At the PBEsol level, TiWAl2Sn2 (Cc) shows a density of 7.413 g/cm³, a mean distance to the nearest neighbour of 2.699 Å, a lattice constant a of 9.219 Å, a lattice constant b of 5.509 Å, a lattice constant c of 10.26 Å and a β of the conventional cell of 115.9 °.
According to PBE+D3(BJ), SnGe3S7Se (P3m1) has a density of 4.333 g/cm³, a mean distance to the nearest neighbour of 2.475 Å, a lattice constant a of 3.502 Å, a lattice constant c of 23.10 Å, a mean distance from Sn to its 6 nearest neighbours of 2.538 Å and a mean distance from Ge to its 6 nearest neighbours of 2.459 Å.
At the PBE level, In4GaBAl2Sb8 (Cm) shows a density of 5.153 g/cm³, a mean distance to the nearest neighbour of 2.623 Å, a lattice constant a of 15.46 Å, a lattice constant b of 8.925 Å, a lattice constant c of 8.955 Å and a β of the conventional cell of 125.1 °.
At the r2SCAN level, ZnCd5S2Se4 (R3) shows a density of 5.243 g/cm³, a mean distance to the nearest neighbour of 2.507 Å, a lattice constant a of 7.327 Å, a lattice constant c of 20.59 Å, a mean distance from Cd to its 4 nearest neighbours of 2.619 Å and a mean distance from Zn to its 4 nearest neighbours of 2.437 Å.
At the r2SCAN level, Al4P2AsSb (Pm) shows a density of 3.284 g/cm³, a mean distance to the nearest neighbour of 2.420 Å, a lattice constant a of 6.979 Å, a lattice constant b of 4.029 Å, a lattice constant c of 6.989 Å and a β of the conventional cell of 109.4 °.
At the PBE level, NiPdPt4Ge3 (Pm) shows a density of 13.96 g/cm³, a mean distance to the nearest neighbour of 2.499 Å, a lattice constant a of 6.695 Å, a lattice constant b of 3.537 Å, a lattice constant c of 6.714 Å and a β of the conventional cell of 119.5 °.
According to PBEsol, Cd2SO (P-4m2) has a density of 5.696 g/cm³, a mean distance to the nearest neighbour of 2.289 Å, a mean distance from O to its 4 nearest neighbours of 2.223 Å and a mean distance from S to its 4 nearest neighbours of 2.487 Å.
According to PBE+D3(BJ), Bi2As2Se3Te3 (Pm) has a density of 7.102 g/cm³, a mean distance to the nearest neighbour of 2.807 Å, a lattice constant a of 7.157 Å, a lattice constant b of 4.089 Å, a lattice constant c of 9.798 Å and a β of the conventional cell of 104.5 °.
At the PBE level, ordered BeSe0.25S0.75 (P-43m) shows a density of 2.889 g/cm³, a mean distance to the nearest neighbour of 2.135 Å, a lattice constant a of 4.951 Å, a mean distance from Se to its 4 nearest neighbours of 2.202 Å and a mean distance from S to its 4 nearest neighbours of 2.125 Å.
According to PBE, CaMg7Si4 (P-43m) has a density of 1.980 g/cm³, a mean distance to the nearest neighbour of 2.779 Å, a lattice constant a of 6.467 Å, a mean distance from Mg to its 4 nearest neighbours of 2.792 Å and a mean distance from Ca to its 4 nearest neighbours of 2.864 Å.
At the PBE+D3(BJ) level, HfPtTe4 (C2/m) shows a density of 8.943 g/cm³, a mean distance to the nearest neighbour of 2.765 Å, a lattice constant a of 14.08 Å, a lattice constant b of 3.945 Å, a lattice constant c of 6.584 Å and a β of the conventional cell of 116.1 °.
At the PBEsol level, CsKMg2F6 (Fm-3m) shows a density of 4.059 g/cm³, a mean distance to the nearest neighbour of 2.215 Å, a lattice constant a of 8.181 Å, a mean distance from K to its 12 nearest neighbours of 2.892 Å and a mean distance from Cs to its 12 nearest neighbours of 2.892 Å.
At the r2SCAN+D3(BJ) level, HfPt2S5Te (Cm) shows a density of 7.365 g/cm³, a mean distance to the nearest neighbour of 2.435 Å, a lattice constant a of 18.25 Å, a lattice constant b of 3.603 Å, a lattice constant c of 5.879 Å and a β of the conventional cell of 92.23 °.
At the PBE level, ScAl2Ru3 (P-3m1) shows a density of 7.643 g/cm³, a mean distance to the nearest neighbour of 2.618 Å, a lattice constant a of 4.363 Å, a lattice constant c of 5.299 Å, a mean distance from Sc to its 8 nearest neighbours of 2.691 Å and a mean distance from Al to its 8 nearest neighbours of 2.654 Å.
According to LDA, niobium pentoxide (Nb2O5) (Pbam) has a density of 3.790 g/cm³, a mean distance to the nearest neighbour of 1.840 Å, a lattice constant a of 5.584 Å, a lattice constant b of 11.89 Å, a lattice constant c of 3.509 Å and a mean distance from Nb to its 5 nearest neighbours of 1.911 Å. In experiments on Nb2O5 (phase not stated), the density is 4.47 g/cm³ (given as specific gravity).
According to r2SCAN, sodium tantalate (NaTaO3) (R-3) has a density of 6.525 g/cm³, a mean distance to the nearest neighbour of 2.002 Å, a lattice constant a of 5.335 Å, a lattice constant c of 15.61 Å and a mean distance from Na to its 6 nearest neighbours of 2.410 Å. Measurements on NaTaO3 (Pnma) find a density of 7.127 g/cm³ (single crystal).
According to PBE, Ba2CaPbO (P4/mmm) has a density of 5.797 g/cm³, a mean distance to the nearest neighbour of 2.852 Å, a lattice constant a of 5.579 Å, a lattice constant c of 4.951 Å, a mean distance from Ba to its 2 nearest neighbours of 2.789 Å and a mean distance from Ca to its 2 nearest neighbours of 2.476 Å.
According to PBE, ilmenite-type sodium niobate (R-3) has a density of 4.103 g/cm³, a mean distance to the nearest neighbour of 1.997 Å, a lattice constant a of 5.382 Å, a lattice constant c of 15.86 Å and a mean distance from Na to its 6 nearest neighbours of 2.445 Å. As measured, it has a = 5.335, c = 15.611 Å (diffraction). As measured, NaNbO3 (Pbcm) has a density of 4.57 g/cm³ (theoretical (X-ray) density).
According to PBEsol, YAl4N5 (C2/m) has a density of 4.583 g/cm³, a mean distance to the nearest neighbour of 2.009 Å, a lattice constant a of 9.862 Å, a lattice constant b of 2.982 Å, a lattice constant c of 7.473 Å and a β of the conventional cell of 118.4 °.
According to PBEsol, RbKHgO2 (Cmcm) has a density of 5.231 g/cm³, a mean distance to the nearest neighbour of 2.262 Å, a lattice constant a of 5.689 Å, a lattice constant b of 14.08 Å, a lattice constant c of 5.661 Å and a mean distance from K to its 5 nearest neighbours of 2.816 Å.
According to r2SCAN, Li6VBr8 (Fm-3m) has a density of 3.745 g/cm³, a mean distance to the nearest neighbour of 2.690 Å, a lattice constant a of 10.91 Å and a mean distance from Br to its 5 nearest neighbours of 2.716 Å.
At the r2SCAN level, AlIn5P3As3 (Cm) shows a density of 4.873 g/cm³, a mean distance to the nearest neighbour of 2.533 Å, a lattice constant a of 21.81 Å, a lattice constant b of 4.188 Å, a lattice constant c of 7.269 Å and a β of the conventional cell of 109.4 °.
At the PBEsol level, Y3Al2InN6 (P3m1) shows a density of 4.838 g/cm³, a mean distance to the nearest neighbour of 2.057 Å, a lattice constant a of 3.559 Å, a lattice constant c of 16.26 Å, a mean distance from Al to its 4 nearest neighbours of 2.030 Å and a mean distance from In to its 4 nearest neighbours of 2.160 Å.
At the PBEsol level, HfTiV2O8 (Immm) shows a density of 5.991 g/cm³, a mean distance to the nearest neighbour of 1.939 Å, a lattice constant a of 5.933 Å, a lattice constant b of 6.493 Å, a lattice constant c of 6.566 Å and a mean distance from Ti to its 6 nearest neighbours of 1.961 Å.